{"compound": "RuSb₄", "space_group": "P2₁/c, no. 14", "method": "PET-MAD-S 1.6 (machine-learned potential)", "K_0 [GPa]": 86}
{"compound": "VW₃", "space_group": "Cmmm, no. 65", "method": "PET-OMAD-S (machine-learned potential)", "K_0 [GPa]": 264}
{"compound": "InP (indium monophosphide)", "space_group": "P6₃/mmc, no. 194", "method": "GFN1-xTB (tight binding)", "K_0 [GPa]": 92, "measured": "InP (cubic, F-43m): bulk modulus = 71 GPa"}
{"compound": "GeHfO4", "space_group": "Cmmm", "method": "PBE", "K_0 [GPa]": 208, "measured": "GeHfO4 (I41/a): bulk modulus = 242 GPa (high-pressure angle-dispersive powder X-ray diffraction)"}
{"compound": "cubic BaMoO₃", "method": "PBE", "K_0 [GPa]": 178}
{"compound": "Al₂NP", "space_group": "P3m1, no. 156", "method": "LDA", "K_0 [GPa]": 120}
{"compound": "Zr₃Si₃N₈", "space_group": "P31c, no. 159", "method": "PET-OMAD-S (machine-learned potential)", "K_0 [GPa]": 154}
{"compound": "Y₂RhZn", "space_group": "P4/mmm, no. 123", "method": "PBE", "K_0 [GPa]": 79}
{"compound": "rock-salt cadmium(II) telluride", "space_group": "Fm3̄m, no. 225", "method": "PBEsol", "K_0 [GPa]": 57, "measured": "bulk modulus = 68.7 GPa (6-coordinate, high-pressure phase)"}
{"compound": "ordered Ta₀.₅Nb₀.₅P", "space_group": "P3m1, no. 156", "method": "PET-OMAD-S (machine-learned potential)", "K_0 [GPa]": 178}
{"compound": "InN", "space_group": "P63/mmc", "method": "PBEsol", "K_0 [GPa]": 166, "measured": "InN (wurtzite, P63mc): bulk modulus = 125.5 GPa (X-ray diffraction)"}
{"compound": "PbGe15", "space_group": "P3m1", "method": "PET-OMat-S (machine-learned potential)", "K_0 [GPa]": 51}
{"compound": "TaMo₆", "space_group": "Fmmm, no. 69", "method": "EAM (force field)", "K_0 [GPa]": 254}
{"compound": "ScYAlN₃", "space_group": "P3m1, no. 156", "method": "PET-MAD-S 1.6 (machine-learned potential)", "K_0 [GPa]": 189}
{"compound": "LiAs (lithium monoarsenide)", "space_group": "P4/mmm, no. 123", "method": "PET-OMAD-S (machine-learned potential)", "K_0 [GPa]": 59}
{"compound": "TiCrN₂", "space_group": "Imma, no. 74", "method": "PET-OMat-S (machine-learned potential)", "K_0 [GPa]": 215}
{"compound": "BiMnO2S", "space_group": "P4mm", "method": "MACE-MPA-0 (machine-learned potential)", "remark": "doubtful: it relaxed to a cell whose proportions differ from the given one's by over 8%", "K_0 [GPa]": 103}
{"compound": "As (arsenic)", "space_group": "Pm3̄m, no. 221", "method": "RPBE+D3", "K_0 [GPa]": 86, "measured": "As (R-3m): bulk modulus = 63.1 GPa (298 K)"}
{"compound": "In3AlP3Sb", "space_group": "Amm2", "method": "PBE", "K_0 [GPa]": 56}
{"compound": "Cd₄Mg₄Te₇Se", "space_group": "P3m1, no. 156", "method": "PET-OMat-S (machine-learned potential)", "K_0 [GPa]": 36}
{"compound": "NbVO₄", "space_group": "I4₁md, no. 109", "method": "PET-OMat-S (machine-learned potential)", "K_0 [GPa]": 194}
{"compound": "In₂AlSb₃", "space_group": "I4̄m2, no. 119", "method": "PBEsol", "K_0 [GPa]": 47}
{"compound": "B3 zinc monoxide", "method": "PBEsol", "K_0 [GPa]": 145, "measured": "ZnO (wurtzite (B4), P63mc): bulk modulus = 144 GPa (ultrasonic pulse technique)"}
{"compound": "RuCoSi4", "space_group": "P4/mmm", "method": "PBE", "K_0 [GPa]": 170}
{"compound": "ordered InP₀.₇₅Sb₀.₂₅", "space_group": "P3m1, no. 156", "method": "PET-OMat-S (machine-learned potential)", "K_0 [GPa]": 49}
{"compound": "CoCu", "space_group": "P6̄m2, no. 187", "method": "MACE-MPA-0 (machine-learned potential)", "K_0 [GPa]": 162}
{"compound": "La₂PtAgGe₂", "space_group": "P6̄m2, no. 187", "method": "PET-OMAD-S (machine-learned potential)", "K_0 [GPa]": 79}
{"compound": "HfZr3S8", "space_group": "Pm", "method": "MACE-MPA-0 (machine-learned potential)", "K_0 [GPa]": 72}
{"compound": "ZrS₂ (zirconium disulphide)", "space_group": "I4̄2d, no. 122", "method": "MACE-MPA-0 (machine-learned potential)", "K_0 [GPa]": 13, "measured": "ZrS2 (P-3m1): bulk modulus = 32.7 GPa (powder, synchrotron XRD without pressure medium)"}
{"compound": "Mn2PtPd", "space_group": "Pmmm", "method": "SevenNet-0 (machine-learned potential)", "remark": "not the ground state", "K_0 [GPa]": 169}
{"compound": "InYAl2N4", "space_group": "P-42m", "method": "PBEsol", "K_0 [GPa]": 155}
{"compound": "TaHfC₂", "space_group": "P4/mmm, no. 123", "method": "PET-OMat-S (machine-learned potential)", "K_0 [GPa]": 271}